Computed values

r2SCAN meta-GGA run on CdFe3Ir in P2/m finished: density ρ = 11.21 g/cm3, energy above the convex hull of competing phases = 188 meV/atom, cohesive energy (E_coh) = 4.39 eV atom⁻¹, total DOS at the Fermi energy = 0.49 per eV per atom
r2SCAN meta-GGA run on MoN4Sc2 in Pmma finished: magnetization M = 0.00 μB/atom
r2SCAN meta-GGA run on Be2Co3V in Cmcm finished: average volume per atom = 9.6 Å3/atom
r2SCAN+U run on F6In2Ti in P-3m1 finished: density ρ = 4.48 g/cm3, energy above the convex hull of competing phases = 41 meV/atom
PBEsol+DMFT at 600 K with a fixed double counting run on Ba2NbO6Ru in Pm-3m, double counting: fixed, bands: pbesol, kelvin: 600 finished: relative DMFT spectral weight of the magnetic ions at the poorer gap edge (taken as 0 for no gap or a gap set by a wide band) = 0.00 %
HSE06 hybrid DFT run on GeO2 in P21/c finished: calculated energy gap = 4.07 eV; vs experiment: GeO2 (rutile, P42/mnm): band gap = 4.68 eV (10 K, optical absorption)
r2SCAN meta-GGA run on As2Ca3Mg2S2 in C2/m finished: formation energy per atom = -1.59 eV atom⁻¹
r2SCAN meta-GGA run on Co3CuIn2Ti2 in Pn-3m finished: bulk modulus B = 142 GPa